{"compound": "ordered Ga0.625Al0.375Sb0.5As0.5", "space_group": "Amm2", "system": "under uniaxial strain of -1.5% in the [100] direction", "method": "HSE06", "calculated E_g^dir [eV]": 0.876}
{"compound": "ZrWMo", "space_group": "I4mm", "method": "PBEsol", "DOS within ~0.2 eV of E_F [states/eV per atom]": 0.669, "mean Fermi velocity ⟨v_F⟩ [10⁵ m/s]": 5.244, "Voigt–Reuss–Hill shear modulus [GPa]": 90.67, "Hill-averaged Young's modulus [GPa]": 236.4, "C11 [GPa]": 389.7, "C12 [GPa]": 110.5}
{"compound": "NbWS4", "space_group": "P2/m", "method": "LDA", "DOS within ~0.4 eV of E_F [states/eV per atom]": 0.461}
{"compound": "Co2RuSi2", "space_group": "I4/mmm", "system": "+2% biaxial strain in the (001) plane", "method": "r²SCAN+rVV10", "net magnetization [μ_B/atom]": 0.37}
{"compound": "Hf3TaSe6Te2", "space_group": "P2/m", "method": "r²SCAN+D3(BJ)", "mean Ta-site bond distance (CN = 6) [Å]": 2.740}
{"compound": "ordered Sc0.375In0.375Ga0.25N", "space_group": "P2/m", "system": "(010) plane strained biaxially by +2.4%", "method": "PBEsol", "remark": "without LO-TO splitting", "highest optical phonon frequency at Γ [1/cm]": 599}
{"compound": "AgRhS2", "space_group": "R-3m", "method": "SOGGA", "volume per atom [Å³/atom]": 18.5}
{"compound": "In5GaAs2Bi4", "space_group": "C2", "method": "r2SCAN", "cell parameter a [Å]": 14.49, "unit-cell edge length b [Å]": 6.459, "cell length c [Å]": 9.117, "density [g cm⁻³]": 6.682, "average nearest-neighbor distance [Å]": 2.692, "β angle of the conventional unit cell [deg]": 108.3}
{"compound": "GaGeO3", "space_group": "P-31m", "system": "under uniaxial strain of -3.6% in the [11-20] direction", "method": "LDA", "strain energy E_s [meV/atom]": 11.32, "uniaxial stress (tension positive) [GPa]": -8.148}
{"compound": "Co2AgGa2", "space_group": "P-3m1", "method": "r2SCAN", "net magnetization [μ_B/atom]": 0.54}
{"compound": "fluorite calcium fluoride", "system": "shear strain of +3.38% between the [110] and [001] directions", "method": "SCAN", "calculated band-gap energy [eV]": 7.91, "observed": "unstrained CaF2 (Fm-3m): band gap = 12.0 eV (approximate value)"}
{"compound": "ordered In0.5Al0.5P0.5Sb0.5", "space_group": "P3m1", "method": "r2SCAN", "volume per atom [Å³/atom]": 27.5}
{"compound": "Y3C2", "space_group": "R-3m", "method": "rVV10", "DOS within ~0.2 eV of E_F [states/eV per atom]": 0.372, "C11 [GPa]": 157.0, "C12 [GPa]": 45.26, "C13 [GPa]": 12.45, "C33 [GPa]": 84.77, "C44 [GPa]": 0.02}
{"compound": "CuPdNi2", "space_group": "P2/m", "method": "LDA", "net magnetization [μ_B/atom]": 0.32}
{"compound": "TaIr", "space_group": "I4_1/amd", "method": "HSE06", "volume per atom [Å³/atom]": 15.8, "observed": "TaIr (Pmma): volume = 15.47 Å³/atom (diffraction)"}
{"compound": "BaCF", "space_group": "C2/m", "method": "PET-MAD-S 1.6 (machine-learned potential)", "volume per atom [Å³/atom]": 21.5}